Computed values

trigonal Al₂CS in P3m1 / LDA / calculated band gap Eg: 1.56 eV
orthorhombic ordered Mo₀.₇₅W₀.₂₅S₂ in Imm2, (010) plane strained biaxially by +2% / HSE03 / calculated minimum vertical band gap: 1.631 eV
trigonal ZnCdMgSe₃ in P3m1 / PET-OMAD-S (machine-learned potential) / polycrystalline shear modulus in the Voigt-Reuss-Hill approximation: 17.27 GPa / E_VRH: 46.66 GPa / C11: 79.25 GPa / C12: 40.31 GPa / C13: 35.00 GPa / C33: 89.76 GPa
tetragonal PbHfSr₂O₆ in I4/m / PBEsol (remark: doubtful) / directionally averaged hole effective mass (harmonic mean): 1.380 m_0
Dy2Co7In16 in Cmmm / PBE / mean atomic volume: 20.4 Å3/atom
ordered W₀.₅Mo₀.₅Se₂, 2D form, lattice parameters set to WMoS₄ values / PBE / VBM depth below vacuum: 5.01 eV
C54 NbSi₂ in Fddd / r²SCAN / density of electronic states g(E) within roughly 0.2 eV on either side of the Fermi level: 0.284 states/eV per atom
tetragonal SnTiBa₂O₆ in P4/mmm / MACE-MPA-0 (machine-learned potential) / polycrystalline shear modulus in the Voigt-Reuss-Hill approximation: 89.69 GPa / E_VRH: 223.1 GPa / C11: 254.5 GPa / C12: 87.32 GPa / C13: 89.51 GPa / C33: 264.4 GPa
orthorhombic LiCH₃O₃ in Pna2₁, pressurized to 4 GPa / r2SCAN+D3(BJ) / calculated minimum vertical band gap: 5.713 eV
trigonal AlGaInP₃ in P3m1, applied [0001]–[11-20] shear of +1.5% / PBE (remark: doubtful) / static k value: 12.8
monoclinic ordered Mg₀.₂₅Zn₀.₇₅O in Cc, (001) biaxial strain, ε∥ = -3%, ε⊥ = 0 / LDA / calculated band gap Eg: 1.41 eV; vs observed: Mg0.25Zn0.75O (alloy, wurtzite, P63mc): band gap 3.8 eV (film, 300 K, optical absorption)
cubic Pd₅Zr in F-43m / PET-OMat-S (machine-learned potential) (remark: without LO-TO splitting) / highest-frequency Γ mode without LO–TO splitting: 331 cm-1
layered MnLi₂O₃ in C2/m, uniaxially strained by -1.5% along [100] / PBEsol (remark: not the ground state) / lattice parameter a: 4.820 angstrom / b-axis lattice constant: 8.496 angstrom / unit cell dimension c: 4.977 angstrom / calculated density: 4.025 g/cm3 / nearest-neighbor distance averaged over all atoms: 1.931 angstrom / minimum first-shell distance around O: 1.886 angstrom; vs observed: MnLi2O3 (C2/m): a = 4.938, b = 8.542, c = 5.032 Å (synchrotron powder XRD, on the paper's own axes); unstrained MnLi2O3 (monoclinic, C2/m): density 3.9 g/cm³
Ru3Ni in P-6m2, +3% biaxial strain in the (0001) plane, other dimensions held / PBE (remark: without LO-TO splitting) / highest-frequency Γ mode without LO–TO splitting: 250 cm-1
GeSb₂Te₄, 2D form, +1.5% equibiaxial in-plane strain / PBEsol / nearest-neighbor distance averaged over all atoms: 2.966 angstrom / thickness between the outermost atoms: 10.79 angstrom / minimum first-shell distance around Ge: 2.819 angstrom / maximum distance from Ge to its first-shell neighbors: 2.819 angstrom
orthorhombic VNb₃O₈ in Cmmm, uniaxially strained by +2.4% along [001] / r²SCAN / density of electronic states g(E) within roughly 0.4 eV on either side of the Fermi level: 0.300 states/eV per atom / spin polarization around the Fermi energy: 74.35 % / maximum local spin moment: 2.238 μ_B / strain-induced change in total energy: 5.202 meV atom⁻¹ / stress along the uniaxial loading direction (positive for tension): 6.182 GPa